At the N12 level, As1 Nb1 P1 [C2/m] (remark: without LO-TO splitting) shows an ω_max(Γ) of 399 cm-1.
According to PET-OMat-S (machine-learned potential), iron tetranitride (FeN₄) [P1̄] (-1% (001) biaxial strain) (remark: without LO-TO splitting) has an ω_max(Γ) of 1133 cm-1.
At the PET-OMAD-S (machine-learned potential) level, Ba2MgTeO6 [Fm-3m] (remark: without LO-TO splitting) shows an ω_max(Γ) of 704 cm-1. Experiment gives it a highest zone-centre phonon of 724 cm⁻¹ (powder, Raman).
At the MACE-MPA-0 (machine-learned potential) level, V2Cu3 [I4/mmm] (remark: without LO-TO splitting) shows an ω_max(Γ) of 234 cm-1.
According to DFT-r2SCAN, Cd2 S1 Se2 Zn1 [P3m1] (remark: without LO-TO splitting) has an ω_max(Γ) of 319 cm-1.
At the MACE-MPA-0 (machine-learned potential) level, Ca2 H2 Se1 [P3̄m1] (remark: without LO-TO splitting) shows an ω_max(Γ) of 872 cm-1.
At the DFT-PBEsol level, ordered Cd₀.₅Zn₀.₅S [P4̄m2] ([001] axis strained by +1.6%, remaining dimensions unchanged) (remark: without LO-TO splitting) shows an ω_max(Γ) of 301 cm-1.
According to DFT-r2SCAN, γ-magnesium orthogermanate (-1.5% [001] uniaxial strain) (remark: without LO-TO splitting) has an ω_max(Γ) of 777 cm-1. Experimentally, unstrained Mg2GeO4 (Fd-3m) has a highest zone-centre phonon of 777 cm⁻¹ (powder, Raman).
According to DFT-PBEsol, Cd1 Cu2 S2 Se2 Zr1 [Fmm2] (remark: without LO-TO splitting) has an ω_max(Γ) of 358 cm-1.
According to DFT-r2SCAN, Ag1 Ir1 Sc2 [Fm3̄m] (remark: without LO-TO splitting) has an ω_max(Γ) of 256 cm-1.
At the DFT-HSE06 level, Ba1 Cd1 Sr2 [P4mm] (remark: without LO-TO splitting) shows an ω_max(Γ) of 97 cm-1.
At the DFT-PBEsol level, C4 Ge1 Si3 Sn2 [P3m1] ([112̄0] axis strained by +1%, remaining dimensions unchanged) (remark: without LO-TO splitting) shows an ω_max(Γ) of 796 cm-1.